DFT results

r²SCAN predicts that B4O7Zn (Cmcm, orthorhombic) has an ion-clamped dielectric constant of 3.13, an ε_ion of 4.80, a real part of the refractive index of 1.77, a birefringence Δn of 0.028, a normal-incidence reflectance below the band gap of 0.077 and an αe of 8.98 Å³ per formula unit.

HSE predicts that AsLiMo2O9 (Pmmn, orthorhombic) has an ion-clamped dielectric constant of 3.16, a real part of the refractive index of 1.78, a birefringence Δn of 0.172, a normal-incidence reflectance below the band gap of 0.078 and an αe of 18.4 Å³ per formula unit.

HSE gives Ag2BaF8 (I-4, tetragonal) an ion-clamped dielectric constant of 2.66, a real part of the refractive index of 1.63, a birefringence Δn of 0.168, a normal-incidence reflectance below the band gap of 0.057 and an αe of 14.5 Å³ per formula unit.

HSE predicts that Cl3HgTl (Pnma, orthorhombic) has an ion-clamped dielectric constant of 4.06, a real part of the refractive index of 2.02, a birefringence Δn of 0.098, a normal-incidence reflectance below the band gap of 0.113 and an αe of 16.2 Å³ per formula unit.

r²SCAN predicts that Ca2ZrTiSi2O10 (P-1) has an ion-clamped dielectric constant of 3.74, an ε_ion of 15.4, a real part of the refractive index of 1.93, a birefringence Δn of 0.146, a normal-incidence reflectance below the band gap of 0.101 and an αe of 22.1 Å³ per formula unit.

r²SCAN and r²SCAN+rVV10 gives La4N2Se3 (C2/c) an ion-clamped dielectric constant of 6.79, an ε_ion of 12.2, a real part of the refractive index of 2.61, a birefringence Δn of 0.075, a normal-incidence reflectance below the band gap of 0.198 and an αe of 35.7 Å³ per formula unit.

HSE gives MnTaVO6 (P-31c) an ion-clamped dielectric constant of 6.36, a real part of the refractive index of 2.52, a birefringence Δn of 0.349, a normal-incidence reflectance below the band gap of 0.187 and an αe of 15.3 Å³ per formula unit.

HSE predicts that Ca3GaNa3P4 (P6_3mc, hexagonal) has an ion-clamped dielectric constant of 6.47, a real part of the refractive index of 2.54, a birefringence Δn of 0.110, a normal-incidence reflectance below the band gap of 0.190 and an αe of 39.2 Å³ per formula unit.

HSE gives double perovskite Ba2MnWO6 (Fm-3m) an ion-clamped dielectric constant of 4.36, a real part of the refractive index of 2.09, a birefringence Δn of 0.000, a normal-incidence reflectance below the band gap of 0.124 and an αe of 17.5 Å³ per formula unit.

r²SCAN+U and HSE06 predicts that MnO24P6Ti3V2 (R3, rhombohedral) has an ion-clamped dielectric constant of 3.50, an ε_ion of 7.11, a real part of the refractive index of 1.87, a birefringence Δn of 0.140, a normal-incidence reflectance below the band gap of 0.092 and an αe of 48.0 Å³ per formula unit.

r²SCAN and r²SCAN+rVV10 gives Ba2InS5Sb (Cmc2_1, orthorhombic) (remark: has imaginary modes) an ion-clamped dielectric constant of 6.46, a real part of the refractive index of 2.54, a birefringence Δn of 0.297, a normal-incidence reflectance below the band gap of 0.189, an αe of 37.1 Å³ per formula unit and a highest infrared-active longitudinal optical mode frequency of 344 cm⁻¹.

HSE gives MnNa2O4Si (Pc, monoclinic) an ion-clamped dielectric constant of 2.57, a real part of the refractive index of 1.60, a birefringence Δn of 0.021, a normal-incidence reflectance below the band gap of 0.054 and an αe of 8.59 Å³ per formula unit.

r²SCAN and r²SCAN+rVV10 gives defect chalcopyrite Al2Te4Zn an ion-clamped dielectric constant of 7.37, an ε_ion of 2.29, a real part of the refractive index of 2.72, a birefringence Δn of 0.009, a normal-incidence reflectance below the band gap of 0.213 and an αe of 34.6 Å³ per formula unit.

r²SCAN+U and HSE06 predicts that Fe2TiO5 (C2/c) has an ion-clamped dielectric constant of 5.81, an ε_ion of 41.7, a real part of the refractive index of 2.41, a birefringence Δn of 0.129, a normal-incidence reflectance below the band gap of 0.171 and an αe of 12.3 Å³ per formula unit. As measured, Fe2TiO5 (pseudobrookite, Cmcm) has a refractive index of 2.39 (at 589 nm).

r²SCAN+U+rVV10 and PBEsol+U gives CrIn2S6Zr2 (C2/m, monoclinic) (remark: has imaginary modes) an ion-clamped dielectric constant of 13.7, a real part of the refractive index of 3.70, a birefringence Δn of 0.557, a normal-incidence reflectance below the band gap of 0.330, an αe of 49.7 Å³ per formula unit and a highest infrared-active longitudinal optical mode frequency of 337 cm⁻¹.

r²SCAN predicts that Zn2GeSiN4 (I-42m) has an ion-clamped dielectric constant of 5.22, an ε_ion of 4.26, a real part of the refractive index of 2.29, a birefringence Δn of 0.001, a normal-incidence reflectance below the band gap of 0.153 and an αe of 12.0 Å³ per formula unit.

HSE gives FO2Sb (C2/c, monoclinic) an ion-clamped dielectric constant of 3.43, a real part of the refractive index of 1.85, a birefringence Δn of 0.239, a normal-incidence reflectance below the band gap of 0.089 and an αe of 5.37 Å³ per formula unit.

r²SCAN and r²SCAN+rVV10 gives Ag2SiSnTe4 (Fmm2, orthorhombic) an ion-clamped dielectric constant of 12.9, an ε_ion of 5.40, a real part of the refractive index of 3.59, a birefringence Δn of 1.384, a normal-incidence reflectance below the band gap of 0.319 and an αe of 47.5 Å³ per formula unit.

HSE predicts that GaInO5Sn (P2/m, monoclinic) has an ion-clamped dielectric constant of 3.60, a real part of the refractive index of 1.90, a birefringence Δn of 0.093, a normal-incidence reflectance below the band gap of 0.096 and an αe of 11.4 Å³ per formula unit.

HSE predicts that gamma-Ge3N4 (Fd-3m, cubic) has an ion-clamped dielectric constant of 6.02, a real part of the refractive index of 2.45, a birefringence Δn of 0.000, a normal-incidence reflectance below the band gap of 0.177 and an αe of 10.4 Å³ per formula unit. Experimentally, it has a refractive index of 2.4 (Brillouin scattering combined with laser ultrasonics).

r²SCAN predicts that BiRhO3 (Pnma) has an ion-clamped dielectric constant of 12.0, a real part of the refractive index of 3.46, a birefringence Δn of 0.279, a normal-incidence reflectance below the band gap of 0.304, an αe of 11.4 Å³ per formula unit and a highest infrared-active longitudinal optical mode frequency of 578 cm⁻¹.

r²SCAN predicts that In2O6ScY (R3, rhombohedral) has an ion-clamped dielectric constant of 4.23, an ε_ion of 10.3, a real part of the refractive index of 2.06, a birefringence Δn of 0.054, a normal-incidence reflectance below the band gap of 0.119 and an αe of 16.0 Å³ per formula unit.

r²SCAN and r²SCAN+rVV10 predicts that Ba2GeS5 (Cm, monoclinic) has an ion-clamped dielectric constant of 4.97, an ε_ion of 7.47, a real part of the refractive index of 2.23, a birefringence Δn of 0.060, a normal-incidence reflectance below the band gap of 0.145 and an αe of 29.5 Å³ per formula unit.

r²SCAN predicts that Au2CaS2 (I4_1/amd, tetragonal) has an ion-clamped dielectric constant of 7.07, an ε_ion of 9.38, a real part of the refractive index of 2.66, a birefringence Δn of 0.044, a normal-incidence reflectance below the band gap of 0.206 and an αe of 17.8 Å³ per formula unit.

HSE predicts that Fe2H3KMo2O10 (C2/m, monoclinic) has an ion-clamped dielectric constant of 3.28, a real part of the refractive index of 1.81, a birefringence Δn of 0.103, a normal-incidence reflectance below the band gap of 0.083 and an αe of 23.0 Å³ per formula unit.

r²SCAN gives Li3LaAs2 (P-3m1) an ion-clamped dielectric constant of 10.7, an ε_ion of 16.6, a real part of the refractive index of 3.27, a birefringence Δn of 0.008, a normal-incidence reflectance below the band gap of 0.283 and an αe of 21.1 Å³ per formula unit.

r²SCAN+U and HSE06 gives CaCrLaO6Ti (Pc, monoclinic) an ion-clamped dielectric constant of 4.95, an ε_ion of 22.9, a real part of the refractive index of 2.23, a birefringence Δn of 0.009, a normal-incidence reflectance below the band gap of 0.144 and an αe of 15.6 Å³ per formula unit.

HSE gives B2NbO6Rb (Pmn2_1, orthorhombic) an ion-clamped dielectric constant of 3.02, a real part of the refractive index of 1.74, a birefringence Δn of 0.041, a normal-incidence reflectance below the band gap of 0.073 and an αe of 13.5 Å³ per formula unit. Experiment gives B2NbO6Rb (phase not stated) a refractive index of 1.777 (at 589 nm, middle principal value).

HSE predicts that ScSe2 (P-1, triclinic) has an ion-clamped dielectric constant of 7.84, a real part of the refractive index of 2.80, a birefringence Δn of 0.666, a normal-incidence reflectance below the band gap of 0.224 and an αe of 12.6 Å³ per formula unit.

r²SCAN predicts that InSbO4 (P21/c) has an ion-clamped dielectric constant of 4.16, an ε_ion of 7.66, a real part of the refractive index of 2.04, a birefringence Δn of 0.076, a normal-incidence reflectance below the band gap of 0.117 and an αe of 8.98 Å³ per formula unit.

r²SCAN and r²SCAN+rVV10 gives PbSe4Tm2 (Pnma, orthorhombic) an ion-clamped dielectric constant of 8.23, an ε_ion of 38.1, a real part of the refractive index of 2.87, a birefringence Δn of 0.026, a normal-incidence reflectance below the band gap of 0.233 and an αe of 31.3 Å³ per formula unit.

r²SCAN and HSE06 predicts that F6Rb2Tc (P-3m1, trigonal) has an ion-clamped dielectric constant of 2.24, an ε_ion of 3.71, a real part of the refractive index of 1.50, a birefringence Δn of 0.025, a normal-incidence reflectance below the band gap of 0.040 and an αe of 10.3 Å³ per formula unit.